Crystal  Space group  System  Theory  Remark  Average volume per atom [Å³/atom]  observed
LiCaAlP2  Pmmm  -  PBE  -  23.7  -
Pt2Si  P63/mmc  at 6 GPa  PBEsol  -  14.2  Pt2Si (I4/mmm) at ambient pressure: volume 15.49 Å³/atom (diffraction)
Ga5AlN6  Cm  -  GFN1-xTB (tight binding)  -  12.9  -
NaAgO  R3m  -  r²SCAN  doubtful: it relaxed to a cell whose proportions differ from the given one's by over 8%  15.0  NaAgO (I-4m2): volume 17.37 Å³/atom (diffraction)
Mg2Sn2As3  R3m  -2% (10-10) biaxial strain  PET-OMAD-S (machine-learned potential)  -  22.4  -
cubic zirconium mononitride  -  -  rSCAN  -  12.0  volume 11.99 Å³/atom (diffraction)
ZrTi2  I4/mmm  -  PBE  -  19.3  -
Ga2AlAs3  Imm2  -  GFN1-xTB (tight binding)  -  23.2  -
Cd2Sn2S3Se  Cm  -  PBEsol  -  22.4  -
NiCoIn  P3m1  -  LDA  -  12.9  -
HgZnS2  R3m  -1.6% (11-20) biaxial strain  Stillinger-Weber (force field)  -  22.0  -
19H-SiC  P3m1  +1.2% biaxial strain in the (0001) plane  CHGNet 0.3.0+D3(BJ) (machine-learned potential)  -  10.4  unstrained SiC (P3m1): volume 10.34 Å³/atom (diffraction)
tetragonal perovskite sodium tantalum oxide  -  -  PBE  -  12.3  NaTaO3 (Pnma): volume 11.74 Å³/atom (diffraction)
cubic aluminium nitride  F-43m  +1.5% uniaxial strain parallel to [111]  r²SCAN  -  10.5  unstrained AlN (P63mc): volume 10.43 Å³/atom (diffraction)
K2Nb2O3Se3  R3m  -  SevenNet-l3i5 (machine-learned potential)  -  20.0  -
HgZnSSe  P3m1  -  LDA  -  23.1  -
Al2AsP  P-4m2  -  GFN1-xTB (tight binding)  -  21.4  -
Si2CGe  P3m1  -1.2% uniaxial strain along [0001]  r²SCAN  -  15.1  -
TiNiGe  Pnma  at 9 gigapascals  PET-OMat-S+D3(BJ) (machine-learned potential)  -  12.8  -
Cd2Sn2S3Te  Pmmm  at 1 gigapascals  SevenNet-l3i5 (machine-learned potential)  -  24.1  -
ScMoMnCo  P4mm  -  PET-OMat-S (machine-learned potential)  -  14.4  -
BaCo2Bi2O  P4/mmm  -  MACE-MPA-0 (machine-learned potential)  -  24.7  -
Zr2Cu  I4/mcm  -  MACE-MPA-0 (machine-learned potential)  -  19.4  Zr2Cu (I4/mmm): volume 19.33 Å³/atom (diffraction)
InGa3Te4  P3m1  -  PET-OMat-S+D3(BJ) (machine-learned potential)  -  31.1  -
Ga3BAs4  P-43m  -  GFN1-xTB (tight binding)  -  21.0  -
Fe3Mn2Ni  P4/mmm  -  PBEsol  -  10.7  -
MgLu2C2  P-3m1  -  PET-OMAD-S (machine-learned potential)  -  14.7  -
SnGeSeTe  Pm  -  r²SCAN+rVV10  -  27.9  -
Zn3GaN  Pm-3m  -  AM05  -  13.9  -
LaY2NbO7  Cmcm  -  MACE-MPA-0 (machine-learned potential)  -  14.0  -
YGaAl4N6  Cm  -  PBEsol  -  11.7  -
Pb3S2Se  I4/mmm  +1% (001) biaxial strain  PET-OMat-S (machine-learned potential)  -  28.6  -